{"compound": "LaPt4B", "space_group": "P6/mmm", "method": "r2SCAN meta-GGA", "volume per atom [Å^3/atom]": 16.7}
{"compound": "wurtzite GaSb", "space_group": "P63mc", "method": "r2SCAN+rVV10", "volume per atom [Å^3/atom]": 28.4}
{"compound": "potassium lead phosphide (KPbP)", "space_group": "P6_3mc", "method": "r2SCAN+rVV10", "volume per atom [Å^3/atom]": 30.6}
{"compound": "bismuth indium oxide (BiInO4)", "space_group": "Cmmm", "method": "r2SCAN meta-GGA", "volume per atom [Å^3/atom]": 13.4}
{"compound": "intermetallic Pt3Cu2", "space_group": "R-3m", "method": "r2SCAN meta-GGA", "volume per atom [Å^3/atom]": 14.0}
{"compound": "rhodium tantalum nitride (RhTa11N12)", "space_group": "C2", "method": "r2SCAN meta-GGA", "volume per atom [Å^3/atom]": 10.8}
{"compound": "Ga2BiSe", "space_group": "I41/amd", "method": "r2SCAN+rVV10", "volume per atom [Å^3/atom]": 23.1}
{"compound": "titanium tin oxide (TiSn2O4)", "space_group": "P4_2/mbc", "method": "r2SCAN+rVV10", "volume per atom [Å^3/atom]": 15.2}
{"compound": "intermetallic DyCuPb", "space_group": "P6_3mc", "method": "DFT (PBEsol)", "volume per atom [Å^3/atom]": 21.6}
{"compound": "magnesium scandium oxide (MgSc2O4)", "space_group": "Fd-3m", "method": "r2SCAN meta-GGA", "volume per atom [Å^3/atom]": 11.9}
{"compound": "titanium trisulphide (TiS3)", "space_group": "P2_1/m", "method": "vdW-DF-cx", "volume per atom [Å^3/atom]": 18.0, "lab value": "volume = 18.12 Å³/atom (293 K, diffraction)"}
{"compound": "diarsenic trisulfide (As2S3)", "space_group": "Pnma", "method": "HSE06+D3", "volume per atom [Å^3/atom]": 20.3, "lab value": "As2S3 (P21/c): volume = 23.38 Å³/atom (diffraction)"}
{"compound": "rocksalt calcium monoselenide", "space_group": "Fm-3m", "method": "r2SCAN meta-GGA", "volume per atom [Å^3/atom]": 26.1}
{"compound": "Mn3Pd5", "space_group": "Cmmm", "method": "r2SCAN meta-GGA", "volume per atom [Å^3/atom]": 14.8}
{"compound": "La3Co4B4N3", "space_group": "I4/mmm", "method": "r2SCAN meta-GGA", "volume per atom [Å^3/atom]": 12.0}
{"compound": "ZnAlAsS", "space_group": "Pmn2_1", "method": "r2SCAN+rVV10", "volume per atom [Å^3/atom]": 21.0}
{"compound": "yttrium platinum silicide (Y4Pt3Si)", "space_group": "P2_1/m", "method": "r2SCAN meta-GGA", "volume per atom [Å^3/atom]": 22.3}
{"compound": "scandium zirconium nitride (Sc2ZrN3)", "space_group": "C2/m", "method": "r2SCAN meta-GGA", "volume per atom [Å^3/atom]": 11.6}
{"compound": "MgHf(BO3)2", "space_group": "R-3", "method": "r2SCAN+rVV10", "volume per atom [Å^3/atom]": 9.7}
{"compound": "Ga2Si2O7", "space_group": "C2/c", "method": "r2SCAN+rVV10", "volume per atom [Å^3/atom]": 10.9}
{"compound": "intermetallic NiRh2", "space_group": "Immm", "method": "OFR2", "volume per atom [Å^3/atom]": 12.6}
{"compound": "intermetallic YPt3Al2", "space_group": "Imma", "method": "r2SCAN meta-GGA", "volume per atom [Å^3/atom]": 17.4}
{"compound": "LaYCu3", "space_group": "Cmcm", "method": "r2SCAN meta-GGA", "volume per atom [Å^3/atom]": 20.9}
{"compound": "c-indium sesquioxide", "method": "r2SCANh", "volume per atom [Å^3/atom]": 13.0, "lab value": "volume = 12.94 Å³/atom (diffraction)"}
{"compound": "scandium gallium oxide (Sc3GaO6)", "space_group": "R-3", "method": "r2SCAN meta-GGA", "volume per atom [Å^3/atom]": 11.4}
{"compound": "Pd2ZnSi", "space_group": "Cmcm", "method": "r2SCAN meta-GGA", "volume per atom [Å^3/atom]": 14.2}
{"compound": "intermetallic Ba11Bi10", "space_group": "Immm", "method": "r2SCAN+rVV10", "volume per atom [Å^3/atom]": 41.2}
{"compound": "scandium indium iridium fluoride (Sc8In7IrF48)", "space_group": "R-3", "method": "r2SCAN meta-GGA", "volume per atom [Å^3/atom]": 15.0}
{"compound": "thortveitite-type indium digermanate", "method": "r2SCAN meta-GGA", "volume per atom [Å^3/atom]": 13.0, "lab value": "volume = 12.54 Å³/atom (diffraction)"}
{"compound": "LiFeTiO4", "space_group": "Imma", "method": "r2SCANh", "volume per atom [Å^3/atom]": 10.4}
{"compound": "ordered Sc0.25In0.75N", "space_group": "Cm", "method": "r2SCAN meta-GGA", "volume per atom [Å^3/atom]": 15.3}
{"compound": "413 MAX phase AlTi4N3", "method": "r2SCAN meta-GGA", "volume per atom [Å^3/atom]": 11.2, "lab value": "volume = 11.33 Å³/atom (diffraction)"}